Computed values

We ran r2SCAN+D3(BJ) on α-NaOH (remark: doubtful) and found that its directional harmonic mean hole mass ⟨1/mh*⟩⁻¹ is 1.553 mₑ. We ran SevenNet-l3i5 (machine-learned potential) on monoclinic Ga₆RbCs [Cm, no. 8] and found that its polycrystalline shear modulus in the Voigt-Reuss-Hill approximation is 9.51 GPa, its polycrystalline Young's modulus (Hill) is 25.62 GPa, its isotropic Poisson ratio (VRH) is 0.347, its speed of sound (longitudinal, polycrystalline) is 2.854 km/s, its transverse sound velocity vt of the polycrystalline aggregate is 1.380 km/s and its elastic-constant Debye temperature TD is 154.9 K. When tetragonal Al₂GaNi₉ [P4/mmm, no. 123] (uniaxial strain ε = +3% along [100]) is calculated with LDA, the largest atomic spin magnetic moment is 0.115 μB, the elastic strain energy is 3.950 meV per atom and the uniaxial stress (tension positive) is 4.185 GPa. When orthorhombic Ni₂GeSi [Pmn2₁, no. 31] is calculated with PBE, the lattice parameter along the a axis is 3.393 Å, the b-axis lattice constant is 5.331 Å, the c-axis length is 5.737 Å, the volumetric mass density is 6.979 g/cm^3, the avg. NN distance rNN is 2.322 Å and the shortest Si–neighbor distance in the first coordination shell is 2.279 Å. When AlN [Fm-3m] (+2% uniaxial strain along [111]) is calculated with SevenNet-l3i5 (machine-learned potential), the atomic volume is 8.5 Å3/atom. In the lab, unstrained AlN (P63mc) shows a volume of 10.43 Å³/atom (diffraction). When tetragonal Ti₂CaBaO₆ [P4mm, no. 99] is calculated with PBE, the ε(0) is 85.5. When an ultrathin sheet of Ga₃Tl₃S₂Se₄ is calculated with PBE+D4 (remark: doubtful: it includes the strain energy of another functional's geometry), the formation energy is -0.30 eV atom⁻¹. When orthorhombic ZrSiO₄ [Cmmm, no. 65] (at 6 GPa) is calculated with SCAN, the calculated energy gap is 1.94 eV. Measurements on ZrSiO4 (I41/amd) at ambient pressure find a band gap of 7.1 eV (estimate from synchrotron-excited luminescence spectra). When an ultrathin sheet of ScSb₃Se₂Te₄ is calculated with PET-OMAD-S (machine-learned potential), the formation energy is -0.46 eV atom⁻¹. When tetragonal AlInSc₂N₄ [P4/mmm, no. 123] is calculated with rSCAN, the me* is 0.34 mₑ. When orthorhombic AlInPAs [Pmm2, no. 25] (uniaxial strain ε = +1% along [001]) is calculated with PBEsol, the lowest zone-center optical phonon frequency (negative if imaginary) is 76.40 1/cm. We ran MACE-MPA-0 (machine-learned potential) on rhombohedral WHf₄Si₅ [R3̄m, no. 166] (at 9 GPa) and found that its atomic volume is 17.1 Å3/atom. We ran PET-OMAD-S (machine-learned potential) on orthorhombic BaCO₃ [Pnma, no. 62] and found that its atomic volume is 16.5 Å3/atom. When BaCO3 (Pnma) is measured, the volume is 15.23 Å³/atom (298 K, diffraction). When cubic PdGe [F4̄3m, no. 216] is calculated with PBE, the volumetric mass density is 6.655 g/cm^3, the avg. NN distance rNN is 2.439 Å, the lattice parameter along the a axis is 5.633 Å and the shortest interatomic distance involving Pd is 2.439 Å. We ran PBEsol on an ultrathin sheet of BiMnSbTe₄ and found that its E_vac − E_CBM is 4.13 eV. When orthorhombic AlGaTi₂ [Pmmm, no. 47] (-1% (001) biaxial strain) is calculated with PBE, the electronic density of states near the Fermi level (within about 0.2 eV) is 0.832 states/eV per atom, the elastic strain energy is 2.769 meV per atom and the mean in-plane stress (negative in compression) is -2.202 GPa. When rhombohedral Cu₃InO₂ [R3̄m, no. 166] is calculated with SevenNet-0 (machine-learned potential) (remark: doubtful: it relaxed to a cell whose proportions differ from the given one's by over 8%), the formation energy is -0.53 eV atom⁻¹. We ran r²SCAN on tetragonal TiBaO₃ [P4mm, no. 99] (+1.6% biaxial (110) strain at constant perpendicular cell length) and found that its elastic strain energy is 5.638 meV per atom and its mean in-plane stress (negative in compression) is 4.661 GPa. We ran PBE on orthorhombic ZnNaHCl₂ [Pmmm, no. 47] (at 5 GPa) and found that its lattice parameter along the a axis is 3.351 Å, its b-axis lattice constant is 3.457 Å, its c-axis length is 6.905 Å, its volumetric mass density is 3.327 g/cm^3 and its avg. NN distance rNN is 2.263 Å. We ran PBE+U on orthorhombic AuCuBrI [Pmm2, no. 25] and found that its directional harmonic mean hole mass ⟨1/mh*⟩⁻¹ is 0.206 mₑ. When W2MoVS8 [Pmm2] (-1.5% biaxial strain in the (010) plane) is calculated with LDA, the electronic density of states near the Fermi level (within about 0.4 eV) is 0.242 states/eV per atom, the elastic strain energy is 7.086 meV per atom and the mean in-plane stress (negative in compression) is -4.664 GPa. When trigonal In₄TeSeS₂ [P3m1, no. 156] is calculated with PBE+D3(BJ), the bulk modulus is 27 GPa. When cubic Cr₄NiMgO₈ [F4̄3m, no. 216] (+2.4% (111) biaxial strain) is calculated with rigid-ion Morse (force field), the atomic volume is 10.8 Å3/atom. When trigonal TiO₂ [P3₂21, no. 154] is calculated with PBEsol (remark: doubtful), the formation energy is -3.01 eV atom⁻¹. Experiment gives TiO2 (rutile, P42/mnm) a formation enthalpy of -945 kJ/mol, or -3.26 eV/atom (298.15 K). We ran LDA on monoclinic ZnMnS₂ [Cm, no. 8] (-1% (010) biaxial strain) and found that its magnetic moment is 0.00 Bohr magnetons per atom. We ran PBEsol on rhombohedral CdSiO₃ [R32, no. 155] and found that its me* is 0.26 mₑ. When tetragonal TiSnBa₂O₆ [P4mm, no. 99] (starting from the Pm structure) is calculated with LDA (remark: doubtful: it includes the strain energy of another functional's geometry), the relative energy E_rel (reference: P4mm structure) is 0.03 meV per atom. When trigonal GaInCu₂O₄ [P3̄m1, no. 164] is calculated with PBE+U+D3(BJ), the elastic stiffness c33 is 371.2 GPa, the elastic stiffness c44 is 14.85 GPa, the isotropic Poisson ratio (VRH) is 0.370, the speed of sound (longitudinal, polycrystalline) is 5.414 km/s, the transverse sound velocity vt of the polycrystalline aggregate is 2.461 km/s and the elastic-constant Debye temperature TD is 354.8 K. We ran PBE on tetragonal AuLiO [I4/mmm, no. 139] and found that its volumetric mass density is 8.786 g/cm^3, its avg. NN distance rNN is 2.022 Å, its lattice parameter along the a axis is 9.190 Å, its c-axis length is 3.937 Å and its mean distance d_avg of the 2 nearest atoms from the Au site is 2.084 Å. When Ga5AlP3As3 [Pmm2] (-1% uniaxial strain along [001]) is calculated with PBE (remark: doubtful), the me* is 0.31 mₑ. We ran PBEsol on a sheet of CuInP2Se6 (+1% uniaxial strain along a shortest lattice vector) and found that its elastic strain energy is 0.502 meV per atom and its uniaxial stress as force per unit width (positive for tension) is 0.484 N/m. When rock-salt TiC (at 4 GPa) is calculated with PBE, the electronic density of states near the Fermi level (within about 0.2 eV) is 0.148 states/eV per atom.